Simulation summary

With GGA-PBEsol, we obtain for GeHfNi (space group F4̄3m) ((001) in-plane biaxial strain of -2.4%) a density of 10.96 g/cc, a mean nearest-neighbour (NN) spacing of 2.481 angstrom, a shortest Ni–neighbor distance in the first coordination shell of 2.481 angstrom, a longest Ni–neighbour distance in the first coordination sphere of 2.481 angstrom and an out-of-plane strain normal to (001) of 1.927 %.

With GGA-PBEsol, we obtain for HgK₄P₂ (space group R3̄m) a density of 2.847 g/cc, a mean nearest-neighbour (NN) spacing of 2.892 angstrom, an a-axis lattice constant of 5.610 angstrom, a length of lattice vector c of 26.90 angstrom and an average distance from the Hg site to its 2 nearest neighbors of 2.389 angstrom. In experiments on HgK4P2 (R-3m), a = 5.671 Å (single crystal, single-crystal X-ray diffraction).

With GGA-PBEsol, we obtain for AlRu₂Si (space group P4/mmm) ((2+2) SL) a density of 8.402 g/cc, a mean nearest-neighbour (NN) spacing of 2.510 angstrom, an a-axis lattice constant of 2.932 angstrom, a length of lattice vector c of 11.82 angstrom, an average distance between Al and its 8 nearest neighbours of 2.582 angstrom and an average distance between Si and its 8 nearest neighbours of 2.513 angstrom.

With GGA-PBEsol, we obtain for fluorite-type strontium fluoride ((110) in-plane biaxial strain of -1.5%) a density of 4.425 g/cc, a mean nearest-neighbour (NN) spacing of 2.469 angstrom, a shortest Sr–neighbor distance in the first coordination shell of 2.469 angstrom, a longest Sr–neighbour distance in the first coordination sphere of 2.498 angstrom and an out-of-plane strain normal to (110) of 1.316 %. In experiments on unstrained SrF2 (Fm-3m), the density is 4.24 g/cm³ (293 K).

With GGA-PBEsol, we obtain for CsKF2 (space group P4/mmm) a density of 3.750 g/cc, a mean nearest-neighbour (NN) spacing of 2.847 angstrom, an average distance between Cs and its 6 nearest neighbours of 2.854 angstrom and an average distance between K and its 6 nearest neighbours of 2.854 angstrom.

With GGA-PBEsol, we obtain for CsCl-type InLa a density of 7.131 g/cc, a mean nearest-neighbour (NN) spacing of 3.373 angstrom, an a-axis lattice constant of 3.895 angstrom and an average distance from the In site to its 8 nearest neighbors of 3.373 angstrom. Experimentally, it has a = 3.985 Å (CsCl type, 298 K).

Calculations on rutile osmium dioxide with GGA-PBEsol yield a density of 11.56 g/cc, a mean nearest-neighbour (NN) spacing of 1.953 angstrom, an a-axis lattice constant of 4.471 angstrom, a length of lattice vector c of 3.193 angstrom and an average distance from the Os site to its 6 nearest neighbors of 1.986 angstrom. In experiments on it, the density is 11.4 g/cm³ (tetragonal, 298 K) and a = 4.51, c = 3.19 Å (tetragonal).

Calculations on Al₂AsGaP₂ (space group P3m1) with GGA-PBEsol yield a density of 3.406 g/cc, a mean nearest-neighbour (NN) spacing of 2.379 angstrom, an a-axis lattice constant of 3.912 angstrom, a length of lattice vector c of 9.582 angstrom and an average distance from the Ga site to its 4 nearest neighbors of 2.405 angstrom.

With GGA-PBEsol, we obtain for N₄Ta₃V (space group P6̄m2) a density of 13.33 g/cc, a mean nearest-neighbour (NN) spacing of 2.166 angstrom, an a-axis lattice constant of 2.885 angstrom, a length of lattice vector c of 11.23 angstrom and an average distance from the Ta site to its 6 nearest neighbors of 2.202 angstrom.

Calculations on RhTaW₂ (space group P4/mmm) with GGA-PBEsol yield a density of 17.20 g/cc, a mean nearest-neighbour (NN) spacing of 2.679 angstrom, an a-axis lattice constant of 3.789 angstrom, a length of lattice vector c of 4.381 angstrom and an average distance from the W site to its 12 nearest neighbors of 2.824 angstrom.

Calculations on rock-salt ZrN (space group Fm-3m) (+1% uniaxial strain along [110]) with GGA-PBEsol yield a density of 7.379 g/cc, a mean nearest-neighbour (NN) spacing of 2.274 angstrom, a shortest N–neighbor distance in the first coordination shell of 2.274 angstrom, a longest N–neighbour distance in the first coordination sphere of 2.282 angstrom and a mean transverse normal strain of -0.296 %. Experimentally, unstrained ZrN (Fm-3m) has a density of 7290 kg/m³ (theoretical pore-free density).

Calculations on lonsdaleite-type tin with GGA-PBEsol yield a density of 5.660 g/cc, a mean nearest-neighbour (NN) spacing of 2.825 angstrom, an a-axis lattice constant of 4.610 angstrom, a length of lattice vector c of 7.570 angstrom and an average distance from the Sn site to its 4 nearest neighbors of 2.828 angstrom. Experiment gives Sn (I41/amd) a density of 7304 kg/m³ (293 K).